DFT results

Task: estimate the r²SCAN+rVV10 result for monoclinic La6GeTe5 (C2/m, monoclinic).
Answer: shear elastic modulus 30.4 GPa, elastic modulus 77.8 GPa, negative ratio of transverse to axial strain 0.28, mass density 6.41 g cm⁻³, bulk modulus of elasticity 59.2 GPa and universal anisotropy 2.6

Task: estimate the r²SCAN result for tetragonal V2Ni9Si (P4/mmm, tetragonal).
Answer: shear elastic modulus 103 GPa, elastic modulus 270 GPa, negative ratio of transverse to axial strain 0.31, mass density 8.47 g cm⁻³, bulk modulus of elasticity 232 GPa and universal anisotropy 0.58

Q: What does r²SCAN+U give for monoclinic MgMnSi2O6 (C2/c, monoclinic)?
A: The shear elastic modulus is 52.3 GPa, the elastic modulus is 135 GPa, the negative ratio of transverse to axial strain is 0.29, the mass density is 3.36 g cm⁻³, the bulk modulus of elasticity is 102 GPa and the universal anisotropy is 0.48.
In the lab, MgMnSi2O6 (kanoite, P21/c) shows a density of 3.66 g/cm³.

Q: What does r²SCAN give for monoclinic FeGe (C2/m, monoclinic)?
A: The shear elastic modulus is 67.1 GPa, the elastic modulus is 167 GPa, the negative ratio of transverse to axial strain is 0.25, the mass density is 7.52 g cm⁻³, the bulk modulus of elasticity is 108 GPa and the universal anisotropy is 0.26.
When FeGe (cubic B20, P213) is measured, the bulk modulus is 147 GPa (82 K, high-pressure synchrotron powder diffraction).

Task: estimate the r²SCAN result for Y3O4Cl (Cmcm).
Answer: shear elastic modulus 31.9 GPa, elastic modulus 87.4 GPa, negative ratio of transverse to axial strain 0.37, mass density 4.48 g cm⁻³, bulk modulus of elasticity 111 GPa and universal anisotropy 7.0

Q: What does r²SCAN give for monoclinic La3Al4Sn2 (C2/m, monoclinic)?
A: The shear elastic modulus is 48.4 GPa, the elastic modulus is 117 GPa, the negative ratio of transverse to axial strain is 0.20, the mass density is 5.31 g cm⁻³, the bulk modulus of elasticity is 62.8 GPa and the universal anisotropy is 0.33.

Task: estimate the r²SCAN result for triclinic Y3RhPd (P-1, triclinic).
Answer: shear elastic modulus 23.2 GPa, elastic modulus 63.5 GPa, negative ratio of transverse to axial strain 0.37, mass density 6.57 g cm⁻³, bulk modulus of elasticity 79.8 GPa and universal anisotropy 0.91

Task: estimate the r²SCAN result for tetragonal Mg3Pt2Ag (P4/mmm, tetragonal).
Answer: shear elastic modulus 44.3 GPa, elastic modulus 116 GPa, negative ratio of transverse to axial strain 0.31, mass density 9.68 g cm⁻³, bulk modulus of elasticity 101 GPa and universal anisotropy 1.9

Q: What does r²SCAN+rVV10 give for monoclinic Li3(TeO3)(OH) (P21/m, monoclinic)?
A: The shear elastic modulus is 22.6 GPa, the elastic modulus is 55.8 GPa, the negative ratio of transverse to axial strain is 0.24, the mass density is 3.48 g cm⁻³, the bulk modulus of elasticity is 30.3 GPa and the universal anisotropy is 1.0.

Q: What does r²SCAN+rVV10 give for rhombohedral VS2 (R3m, rhombohedral)?
A: The shear elastic modulus is 31.0 GPa, the elastic modulus is 76.7 GPa, the negative ratio of transverse to axial strain is 0.24, the mass density is 3.61 g cm⁻³, the bulk modulus of elasticity is 35.3 GPa and the universal anisotropy is 5.0.

Q: What does r²SCAN give for rhombohedral Y2Fe17N3?
A: The shear elastic modulus is 88.0 GPa, the elastic modulus is 222 GPa, the negative ratio of transverse to axial strain is 0.26, the mass density is 7.08 g cm⁻³, the bulk modulus of elasticity is 154 GPa and the universal anisotropy is 0.05.

Task: estimate the r²SCAN result for trigonal Y3Zn2Al (P-3m1, trigonal).
Answer: shear elastic modulus 42.2 GPa, elastic modulus 104 GPa, negative ratio of transverse to axial strain 0.24, mass density 5.11 g cm⁻³, bulk modulus of elasticity 66.0 GPa and universal anisotropy 0.95